Tm3Sb (P42/n): theory against experiment

Volume: measured: 27.97 Å³/atom (273 K, diffraction) | calculated: r2SCAN+rVV10 27.73 Å³/atom; PBEsol 27.12 Å³/atom; r2SCAN 28.12 Å³/atom